First-principles data

With DFT (PBEsol), we obtain for CdBe2S2Se (Imm2) (remark: without LO-TO splitting) a highest optical phonon frequency at Γ of 562 cm⁻¹.
With PET-OMat-S (machine-learned potential), we obtain for Mg2Cu3S4Te (R3m) (+3% uniaxial strain along [0001]) (remark: without LO-TO splitting) a highest optical phonon frequency at Γ of 391 cm⁻¹.
Calculations on CaCuSb (P63/mmc) (on the lattice of CaCuAs) with HSE06 hybrid DFT (remark: without LO-TO splitting) yield a highest optical phonon frequency at Γ of 277 cm⁻¹.
Calculations on B4NAs3 (Pmm2) with PET-OMat-S (machine-learned potential) (remark: without LO-TO splitting) yield a highest optical phonon frequency at Γ of 853 cm⁻¹.
Calculations on Heusler Co2FeIn with HSE06 hybrid DFT (remark: without LO-TO splitting) yield a highest optical phonon frequency at Γ of 227 cm⁻¹.
With PET-MAD-S 1.6 (machine-learned potential), we obtain for In7As2Sb5 (R3m) (-1.5% uniaxial strain along [11-20]) (remark: without LO-TO splitting) a highest optical phonon frequency at Γ of 212 cm⁻¹.
With HSE06 hybrid DFT, we obtain for NbTaW (Imma) (remark: without LO-TO splitting) a highest optical phonon frequency at Γ of 293 cm⁻¹.
Calculations on HfCoCuSi2 (I-4m2) (on the lattice of HfRhCuSi2) with r2SCAN meta-GGA (remark: without LO-TO splitting) yield a highest optical phonon frequency at Γ of 444 cm⁻¹.
With MACE-MPA-0 (machine-learned potential), we obtain for ordered Sn0.1Ge0.9 (I-4m2) (remark: without LO-TO splitting) a highest optical phonon frequency at Γ of 265 cm⁻¹.
With PET-OMAD-S (machine-learned potential), we obtain for Ag2ZnGeS2Se2 (Fmm2) (remark: without LO-TO splitting) a highest optical phonon frequency at Γ of 338 cm⁻¹.
With DFT (PBEsol), we obtain for Ag2CdSiTe4 (I-42m) (remark: without LO-TO splitting) a highest optical phonon frequency at Γ of 342 cm⁻¹.
Calculations on FeN2 (Pnnm) (on the lattice of RuN2) with HSE06 hybrid DFT (remark: doubtful; without LO-TO splitting) yield a highest optical phonon frequency at Γ of 1381 cm⁻¹.
With r2SCAN meta-GGA, we obtain for ZnAlSbTe (R3m) (-1% uniaxial strain along [1-100]) (remark: without LO-TO splitting) a highest optical phonon frequency at Γ of 323 cm⁻¹.
Calculations on Pd5Ag3 (Cmmm) (+0.8% uniaxial strain along [010]) with PET-OMAD-S (machine-learned potential) (remark: without LO-TO splitting) yield a highest optical phonon frequency at Γ of 211 cm⁻¹.
Calculations on Zr3GeO8 (Pmmm) with r2SCAN meta-GGA (remark: without LO-TO splitting) yield a highest optical phonon frequency at Γ of 839 cm⁻¹.
Calculations on LaAu2Sn2 (P21/m) with PET-OMat-S (machine-learned potential) (remark: without LO-TO splitting) yield a highest optical phonon frequency at Γ of 177 cm⁻¹.
Calculations on RbK2LaCl6 (R3) (+4.5% uniaxial strain along [0001], other dimensions held) with r2SCAN meta-GGA (remark: without LO-TO splitting) yield a highest optical phonon frequency at Γ of 237 cm⁻¹.
With r2SCAN meta-GGA, we obtain for Hf3GeO8 (P-43m) (remark: without LO-TO splitting) a highest optical phonon frequency at Γ of 763 cm⁻¹.
With MACE-MPA-0 (machine-learned potential), we obtain for MoMnFeAl (P4mm) (remark: without LO-TO splitting) a highest optical phonon frequency at Γ of 303 cm⁻¹.
With r²SCAN+rVV10, we obtain for ordered NiTe0.25S0.75 (Pm) (on the lattice of Be4TeS3) (remark: without LO-TO splitting) a highest optical phonon frequency at Γ of 362 cm⁻¹.
Calculations on Cr3WSb8 (P422) with DFT (PBEsol) (remark: without LO-TO splitting) yield a highest optical phonon frequency at Γ of 230 cm⁻¹.
Calculations on Ba2Zn (Amm2) with DFT (PBEsol) (remark: without LO-TO splitting) yield a highest optical phonon frequency at Γ of 115 cm⁻¹.
Calculations on AuNiS2 (R-3m) with r2SCAN meta-GGA (remark: without LO-TO splitting) yield a highest optical phonon frequency at Γ of 418 cm⁻¹.
Calculations on Au3Cu (I4/mmm) with DFT (PBEsol) (remark: without LO-TO splitting) yield a highest optical phonon frequency at Γ of 165 cm⁻¹.
With optB88-vdW, we obtain for LaPdZnPb2 (I-4m2) (remark: without LO-TO splitting) a highest optical phonon frequency at Γ of 142 cm⁻¹.
Experiment gives InVO4 (Cmcm) a highest zone-centre phonon of 918 cm⁻¹ (Raman). With r2SCAN meta-GGA, we obtain for InVO4 (Pnc2) (remark: without LO-TO splitting) a highest optical phonon frequency at Γ of 884 cm⁻¹.
Calculations on Au2WS4 (I-42m) with rVV10 (remark: without LO-TO splitting) yield a highest optical phonon frequency at Γ of 413 cm⁻¹.
Calculations on ordered Hg0.2Zn0.8Se0.2Te0.8 (Cm) (+0.75% biaxial strain in the (001) plane) with r2SCAN meta-GGA (remark: without LO-TO splitting) yield a highest optical phonon frequency at Γ of 203 cm⁻¹.
Calculations on Au2Al2SeS3 (Cm) with r2SCAN meta-GGA (remark: without LO-TO splitting) yield a highest optical phonon frequency at Γ of 420 cm⁻¹.
With PET-OMat-S (machine-learned potential), we obtain for Au3PtGa4 (P4/mmm) (remark: without LO-TO splitting) a highest optical phonon frequency at Γ of 187 cm⁻¹.
With HSE06+D3, we obtain for Hf2SnS4Se2 (P-3m1) (+5.4% shear strain between [0001] and [1-100]) (remark: without LO-TO splitting) a highest optical phonon frequency at Γ of 328 cm⁻¹.
Calculations on Cs4AuHCl2 (P2/m) (+1% uniaxial strain along [010]) with HSE06 hybrid DFT (remark: without LO-TO splitting) yield a highest optical phonon frequency at Γ of 391 cm⁻¹.